{"formula": "trigonal Cu2ZrCl6", "sg": "P-3", "xc": "DFT (r2SCAN)", "volume [Å³/atom]": 24.0}
{"formula": "monoclinic CsTaI6", "sg": "C2/c", "xc": "r2SCAN+rVV10", "density [g/cm³]": 5.52, "energy above competing phases [meV/atom]": -30, "cohesive energy [eV/atom]": 3.11}
{"formula": "monoclinic ScHf3N5", "sg": "Cm", "xc": "DFT (r2SCAN)", "density [g/cm³]": 9.39, "energy above competing phases [meV/atom]": 3, "cohesive energy [eV/atom]": 7.21}
{"formula": "orthorhombic HfB2O5", "sg": "Pnnm", "xc": "DFT (r2SCAN)", "magnetic moment [μB/atom]": 0.00}
{"formula": "tetragonal Cs2HgO2", "sg": "I4/mmm", "xc": "r2SCAN+rVV10", "shear modulus [GPa]": 10, "Young's modulus [GPa]": 27}
{"formula": "Mg2Mn2AsBr5", "sg": "Cmmm", "xc": "r2SCAN+U+rVV10", "largest atomic moment [μB]": 4.53, "magnetisation [T]": 0.00, "lead of parallel spins over the best other order [meV per magnetic atom]": -21.2}
{"formula": "Li3Ni3ReO8", "sg": "R-3m", "xc": "r2SCAN+U", "formation energy [eV/atom]": -1.69}
{"formula": "orthorhombic perovskite barium plumbate", "xc": "DFT (r2SCAN)", "energy to give off O2 [eV per molecule]": 2.23, "mass that the first step gives off as O2 [%]": 1.4}
{"formula": "tetragonal Ba2PtO2", "sg": "I4/mmm", "xc": "hybrid DFT (HSE06)", "volume [Å³/atom]": 20.2}
{"formula": "CsNa2Au3As2", "sg": "R-3m", "xc": "r2SCAN+rVV10", "formation energy [eV/atom]": -0.48}
{"formula": "orthorhombic Cs2HgCl4 (cesium tetrachloromercurate)", "sg": "Ama2", "xc": "DFT (r2SCAN)", "volume [Å³/atom]": 38.4, "measured": "Cs2HgCl4 (Pnma): volume 35.76 Å³/atom (295 K, diffraction)"}
{"formula": "rhombohedral Ni(OH)3 (nickel trihydroxide)", "sg": "R3c", "xc": "r2SCAN+U+rVV10", "magnetic moment [μB/atom]": 0.14}
{"formula": "BiGeTaO6", "sg": "P-1", "xc": "r2SCAN+rVV10", "density [g/cm³]": 8.83, "energy above competing phases [meV/atom]": 37, "cohesive energy [eV/atom]": 5.81}
{"formula": "monoclinic RbCdI3·H2O", "sg": "Cc", "xc": "r2SCAN+rVV10", "density [g/cm³]": 4.21, "energy above competing phases [meV/atom]": 11, "cohesive energy [eV/atom]": 2.85, "measured": "density 3.9 g/cm³ (single crystal, measured density)"}
{"formula": "monoclinic Mn5O8", "sg": "C2/m", "xc": "r2SCAN+U", "largest atomic moment [μB]": 4.27, "magnetisation [T]": 0.66, "lead of parallel spins over the best other order [meV per magnetic atom]": -21, "measured": "ordered moment 3.8 μB (for Mn, 9 K, neutron powder diffraction)"}
{"formula": "rhombohedral KCoVO4", "sg": "R-3", "xc": "r2SCAN+U+rVV10", "density [g/cm³]": 3.36, "energy above competing phases [meV/atom]": -16}
{"formula": "tetragonal Cu5ZnO8", "sg": "I-4m2", "xc": "DFT (r2SCAN)", "calculated band gap [eV]": 0.27}
{"formula": "monoclinic La2CuRuO6", "sg": "P21/m", "xc": "DFT (r2SCAN)", "largest altermagnetic splitting [eV]": 0.07, "mean altermagnetic splitting [eV]": 0.007, "lead of the best altermagnetic order over the best other [meV per magnetic atom]": 0.4}
{"formula": "tetragonal BaCdBi2", "sg": "I4/mmm", "xc": "DFT (r2SCAN)", "formation energy [eV/atom]": -0.66}
{"formula": "triclinic Na2FeO3", "sg": "P-1", "xc": "PBEsol+DMFT at 600 K", "magnetic ions' share of the states at the poorer edge of that gap [%]": 40}
{"formula": "triclinic CoMoCl5", "sg": "P-1", "xc": "r2SCAN+rVV10", "largest atomic moment [μB]": 2.52, "magnetisation [T]": 0.43}
{"formula": "ZrTi2O2", "sg": "Cmmm", "xc": "DFT (r2SCAN)", "shear modulus [GPa]": 121, "Young's modulus [GPa]": 300}
{"formula": "CuTe2Cl", "sg": "P21/c", "xc": "r2SCAN+rVV10", "formation energy [eV/atom]": -0.37}
{"formula": "beta-titanium(III) chloride", "xc": "r2SCAN+U+rVV10", "lead of the best altermagnetic order over the best other [meV per magnetic atom]": -0.1, "mean altermagnetic splitting [eV]": 0.005, "largest altermagnetic splitting [eV]": 0.02}